With HSEsol, we obtain for Ru10SiGe (space group C2/m) a volume per atom of 13.1 Å³/atom. With GGA-PBEsol, we obtain for KHI2 (space group I4/mcm) (+3% biaxial strain in the (001) plane) a volume per atom of 34.8 Å³/atom. Calculations on Ca4P2ClI (space group R-3m) with GGA-PBEsol yield a volume per atom of 26.5 Å³/atom. With PET-OMAD-S (machine-learned potential), we obtain for In2TeS (space group Pmn21) (-1.2% uniaxial strain along [001]) an energy difference ΔE with respect to the unstrained lattice of 1.068 meV/atom and a tension-positive uniaxial stress of -1.002 GPa. Calculations on orthorhombic AuPtAg10 (space group Fmmm) with r2SCAN+rVV10 yield a volume per atom of 16.7 Å³/atom. In experiments on GaCo2Fe (Fm-3m), the saturation moment per atom is 1.292 μB. With HSE03, we obtain for cubic GaCo2Fe (space group Fm-3m) a magnetic moment per atom of 1.50 μB/atom. Calculations on tetragonal SrBaSbF (space group P4/nmm) with GGA-PBEsol yield a C13 of 23.21 GPa, a C33 of 48.01 GPa, a C44 of 10.31 GPa, a Voigt-Reuss-Hill Poisson ratio ν_VRH of 0.321, a polycrystalline longitudinal sound velocity of 3.082 km s⁻¹ and a S-wave velocity of the polycrystalline material of 1.584 km s⁻¹. With PET-OMAD-S (machine-learned potential), we obtain for tetragonal Cd3SnTe4 (space group I-42m) (remark: without LO-TO splitting) a highest phonon wavenumber at q = 0 (without LO–TO splitting) of 146 cm-1. Calculations on Ru3Ni3Ge2Si (space group P-62m) with HISS+SOC yield a computed band gap of 0.00 eV. Calculations on trigonal Ni2LaZnAs2 (space group P-3m1) with HSE (remark: without LO-TO splitting) yield a highest phonon wavenumber at q = 0 (without LO–TO splitting) of 207 cm-1. With DSH, we obtain for O1-nickel dioxide a computed band gap of 3.23 eV. With GGA-PBEsol, we obtain for tetragonal PtMn2W (space group P4/mmm) ([110] axis strained uniaxially by +1.6%) a magnetic moment per atom of 0.48 μB/atom. Calculations on monoclinic thallium(III) selenide (Tl2Se3) (space group C2/c) with GGA-PBEsol yield a volume per atom of 26.9 Å³/atom. With r²SCAN, we obtain for tetragonal Cu6PtIr (space group P4/mmm) a volume per atom of 12.4 Å³/atom. When unstrained TiFeCoSi (F-43m) is measured, the saturation moment per atom is 0.3108 μB (magnetometry). With r²SCAN, we obtain for TiFeCoSi (space group F-43m) (+1.5% biaxial strain in the (001) plane) a magnetic moment per atom of 0.25 μB/atom. With r²SCAN, we obtain for cubic SnPtRhMn (space group F-43m) an E_form of -0.52 eV/atom.